DFT (PBEsol) gives MgZnO2 in Pmmm an E_f of -2.10 eV/atom.

PBE0 gives a neutral Se vacancy in Hg4Te3Se in P-43m (32-atom cell) a theoretical maximum gap around the Fermi energy of 1.414 eV and a theoretical electronic gap between occupied and empty levels of 1.414 eV.

rev-vdW-DF2 gives the tetragonal platinum(II) sulfide(101) surface (18.1 Å film) (remark: doubtful: it includes the strain energy of another functional's geometry) a surface energy γ of 1.02 J m-2.

DFT (PBE) predicts that Ga_Sb⁰ (site 2 of 2) in Ga3PSb2 in #156 (24-atom cell, from the pure elements) (remark: doubtful: it includes the strain energy of another functional's geometry) has an energy of formation of 0.78 eV.

r²SCANh gives spinel cadmium aluminate a theoretical maximum gap around the Fermi energy of 4.090 eV and a theoretical electronic gap between occupied and empty levels of 4.090 eV.

B3LYP gives NaLiTaNbO6 in C2 (remark: doubtful: it includes the strain energy of another functional's geometry) a mixing energy relative to Li2TaNbO6 and Na2TaNbO6 in the C2 structure of -4.558 meV per atom.

DFT (PBE) predicts that S_P in CdSnPSb in #160 (1 in 7) has a theoretical electronic gap between occupied and empty levels of 0.000 eV.

DFT (PBEsol) gives Au substituting for Ru in RuIrSi4 in P4/mmm (1 in 4) an electronic DOS in a window of about ±0.4 eV centered on the Fermi energy of 0.425 states/eV per atom.

HSE06@PBE predicts that the (110) face of cesium chloride (CsCl) in #221 (11.2 Å film) has an IP of 6.44 eV. When CsCl (Pm-3m) is measured, the ionisation energy is 7.71 eV (photoelectric threshold).

HSE06 hybrid DFT predicts that a free-standing 2D crystal of pyrochroite H2MnO2 (1 layer) (remark: not the ground state) has an IP of 3.35 eV.

DFT (PBEsol) predicts that a (001)-oriented film of lithium fluoride (LiF) (about 10 Å thick, with Ag for the outermost Li) has an electron affinity (EA) of 4.77 eV.

DFT (PBE) gives the hexagonal close-packed iridium(11-20) surface (6.9 Å film) a surface energy γ of 2.78 J m-2.

DFT (PBEsol) predicts that the (100) face of calcium diantimonide (CaSb2) in #63 (6.8 Å film) has a work function Φ of 3.74 eV.

DFT (PBEsol) gives Hg_In (12-fold site) in LaRhIn5 in #123 (1 in 20) an electronic DOS in a window of about ±0.4 eV centered on the Fermi energy of 0.356 states/eV per atom.

PBE+D3 predicts that a sheet of BiSbSeTe2 in C2/m (1 layer) has a theoretical lowest direct bandgap of 1.127 eV.

DFT (PBE) predicts that Ga_Si in B20 cobalt monosilicide in #198 (1 in 16) (remark: doubtful) has a total magnetic moment per cell of 0.418 μ_B and a maximum spin magnetic moment on a single atom of 0.036 μ_B.

PBE0@PBE gives the (110) surface of ZnO in F-43m (6.4 Å film) an IP of 7.84 eV. When ZnO (P63mc) is measured, the ionisation energy is 7.92 eV.

MACE-MPA-0 (machine-learned potential) gives RuCoAl in #107 (remark: without LO-TO splitting) a highest Γ-point phonon frequency of 240 cm-1.

revPBE predicts that a (111) film of Rh (about 9 Å thick, with Pt for the outermost Rh) has an electronic DOS in a window of about ±0.2 eV centered on the Fermi energy of 1.649 states/eV per atom.

r2SCAN meta-GGA gives InCu3O2 in R-3m a mean atomic volume of 15.7 Å3/atom.

PBE0@PBE gives the tetragonal rutile tin dioxide(001) surface (4.8 Å film) an IP of 7.97 eV. When SnO2 (P42/mnm) is measured, the ionisation energy is 8.6 eV.

DFT (PBEsol) gives MgHg3SO3 in #156 an E_f of -0.58 eV/atom.

DFT-LDA predicts that a free-standing 2D crystal of Bi2Te2Se has an IP of 5.69 eV.

HSE06@PBE gives a free-standing 2D crystal of SnPtS4 in #10 (1 layer) a theoretical lowest direct bandgap of 2.596 eV.

DFT (PBE) gives V_Al⁰ (site 2 of 2) in D022 zirconium trialuminide (36-atom cell, Al-rich) an energy of formation of 2.41 eV.

PBE+D3(BJ) predicts that P_S in WMoS2Se2 in #187 (1 in 8) has an a-axis lattice constant of 3.223 Å, a length of lattice vector c of 12.25 Å, an average bond length at the dopant site (3 nearest neighbors) of 2.430 Å and a relative variation of the volume per atom of -0.898 %.

rev-vdW-DF2 gives 2H-WSSe a mean atomic volume of 19.2 Å3/atom.

DFT (PBE) predicts that a (10-10) film of TaN (about 8 Å thick, with Nb for the outermost Ta) has an electronic DOS in a window of about ±0.2 eV centered on the Fermi energy of 0.426 states/eV per atom.

DFT (PBE) gives the MnFe(110) surface in #123 (8.6 Å film) (remark: doubtful) an electronic DOS in a window of about ±0.2 eV centered on the Fermi energy of 1.847 states/eV per atom.

vdW-DF-cx predicts that Mg_Na in O3-NaRhO2 (under -3% of biaxial strain in the (0001) plane, 14.3% Mg) has a theoretical maximum gap around the Fermi energy of 1.106 eV and a theoretical electronic gap between occupied and empty levels of 0.000 eV. Experiment gives undoped NaRhO2 (R-3m) a band gap of 1.8 eV (298 K, UV-vis diffuse reflectance).

DFT (PBE) predicts that O_i⁰ in ZrTiN2 in #187 (36-atom cell, from the pure elements) (remark: doubtful: it includes the strain energy of another functional's geometry) has an energy of formation of 0.64 eV.

WC gives Zr2GeSiO8 in #6 (remark: doubtful: it includes the strain energy of another functional's geometry) an E_f of -2.73 eV/atom.